* ZrSi (P63/mmc), +0.8% biaxial strain in the (0001) plane: PET-OMat-S (machine-learned potential) mean atomic volume 21 Å³/atom [measured: unstrained ZrSi (Cmcm): volume = 17.49 Å³/atom (diffraction)]
* Ge1 Ir1 Ni3 Si3 (Pm): DFT (LDA) formation energy from the elements -0.6 eV atom⁻¹
* ordered Sn<sub>1.5</sub>Ge<sub>1.5</sub>N<sub>4</sub> (R3): DFT-PBEsol formation energy from the elements 0.1 eV atom⁻¹
* In3GaAs4 (P-43m), on the lattice of In3GaSb4: DFT (LDA) (remark: doubtful) lowest optical-branch frequency at the BZ center (negative for an imaginary mode) 63.62 cm⁻¹